DFT results

Crystal	Symmetry	System	Method	Result	expt.
2H-ZnSe	-	-	DFT (LDA)	calculated lowest direct bandgap 1.334 eV	band gap 2.79 eV (wurtzite, 300 K, direct)
MgZnO<sub>2</sub>	P4/mmm	ε<sub>biax</sub> = +2.4% in the (110) plane	DFT-r2SCAN	strain energy 9.040 meV per atom; average in-plane stress (tensile positive) 6.074 GPa	-
PbTiO<sub>3</sub>	P4mm	4 GPa	DFT-r2SCAN	calculated bandgap 1.93 eV	-
rock-salt BaSe	Fm-3m	at 3 GPa	DFT-PBEsol	electron band mass 0.37 m₀	-
CoCuIn<sub>2</sub>	Fm-3m	-	PW91	density of states N(E) averaged over approximately E<sub>F</sub> ± 0.2 eV 0.582 states/eV per atom; mean Fermi velocity ⟨v<sub>F</sub>⟩ 5.523 10⁵ m/s	-
TaMo<sub>2</sub>	P-3m1	-	DFT-PBEsol	density of states N(E) averaged over approximately E<sub>F</sub> ± 0.2 eV 0.504 states/eV per atom; mean Fermi velocity ⟨v<sub>F</sub>⟩ 7.355 10⁵ m/s; G<sub>H</sub> 106.5 GPa; E<sub>Hill</sub> 280.9 GPa; elastic constant C<sub>11</sub> 400.1 GPa; elastic constant C<sub>12</sub> 179.9 GPa	-
ZrVGe<sub>2</sub>	P4/mmm	-	PW91	calculated bandgap 0.00 eV	-
AlB2-type YB<sub>2</sub>	-	3 GPa	DFT-PBE	atomic volume 11.9 Å3/atom	YB2 (P6/mmm) at ambient pressure: volume 12.12 Å³/atom (diffraction)
Pt	-	6 GPa	PET-OMat-S (machine-learned potential)	atomic volume 15.3 Å3/atom	Pt (Fm-3m) at ambient pressure: volume 15.09 Å³/atom (diffraction)
HfPd2In	Fm-3m	-	DFT-PBEsol	elastic constant C<sub>44</sub> 75.31 GPa; ν<sub>VRH</sub> 0.387	-
SnSi<sub>3</sub>	Fmm2	-	DFT-PBEsol	atomic volume 24.5 Å3/atom	-
1T-SnS<sub>2</sub>	-	-	MACE-MPA-0+D3(BJ) (machine-learned potential)	atomic volume 22.2 Å3/atom	-